Computed values

r2SCAN+rVV10 run on NiN₂S₂ in #12 finished: heat of formation = -0.25 eV atom⁻¹
r²SCAN run on Mg2Ru2Sn, (100) film, about 10 Å thick (on the ordered crystal's own axes) (remark: doubtful: the cells may be in different spin or electronic states, so their differences needn't come from the stated change) finished: workfunction = 3.86 eV
GGA-PBEsol run on LaNbO₄ (lanthanum orthoniobate) in #88, ruthenium atom occupying a niobium lattice site, 1 of 8 replaced finished: theoretical maximum bandgap in the neighbourhood of the Fermi energy = 1.630 eV, theoretical electronic gap between occupied and empty levels = 0.024 eV; vs experiment: undoped LaNbO4 (monoclinic fergusonite, C2/c): band gap 4.35 eV (powder, UV-vis diffuse reflectance)
DFT-LDA run on Zr2PdAl, (110) film, about 11 Å thick, with In for the outermost Al finished: electronic DOS in a window of about ±0.2 eV centered on the Fermi energy = 0.772 states/eV per atom
PBEsol+DMFT run on LaCrP2O8 in P-3, neutral O vacancy (3-fold site), 36-atom cell finished: highest long-lived on-site d-electron moment in the paramagnetic (PM) phase = 3.035 μB, largest unscreened (instantaneous) d-shell local moment = 3.188 μB
r²SCAN run on RuCoCu, (10-10) film, about 9 Å thick, with Pd for the outermost Cu (remark: doubtful) finished: workfunction = 4.59 eV
r2SCAN+D3(BJ)+SOC run on MgTiIrGa in #216 finished: theoretical direct gap E_g,dir = 1.313 eV
r²SCAN run on Hf₃RuPd₂ in #123, (110) slab, 4.5 Å thick finished: electronic DOS in a window of about ±0.2 eV centered on the Fermi energy = 0.739 states/eV per atom
GGA-PBEsol run on CaCuAs in I41md, neutral As-on-Cu antisite, 30-atom cell, from the pure elements finished: defect formation energy = 0.39 eV
HSE run on Nb₂Ru₆B in #225, (111) slab, 9.1 Å thick finished: workfunction = 4.80 eV
r²SCAN run on Mo2RuTe4 in P-1, (100) surface, 13.8 Å film finished: theoretical direct gap E_g,dir = 0.314 eV
PBEsol+DMFT run on ordered VMn₂Ge₀.₅Si₀.₅ in #123, neutral vanadium vacancy defect (site 1 of 2), 32-atom supercell finished: highest long-lived on-site d-electron moment in the paramagnetic (PM) phase = 1.221 μB, largest unscreened (instantaneous) d-shell local moment = 2.239 μB
GGA-PBEsol run on CoPdNi₃ in #160, (112̄0) slab, 3.8 Å thick finished: electronic DOS in a window of about ±0.2 eV centered on the Fermi energy = 1.565 states/eV per atom, highest spin magnetic moment among all atomic sites = 1.996 μB
r²SCAN run on LaZn₃In in #12 finished: electronic DOS in a window of about ±0.4 eV centered on the Fermi energy = 0.424 states/eV per atom
HSE run on Ca4InSb in P4/mmm, (101) surface, 12.9 Å film finished: theoretical direct gap E_g,dir = 0.279 eV
SCAN run on A15 Ti₃Pt, cadmium atom occupying a titanium lattice site, 16.7% Cd substitution finished: electronic DOS in a window of about ±0.4 eV centered on the Fermi energy = 1.010 states/eV per atom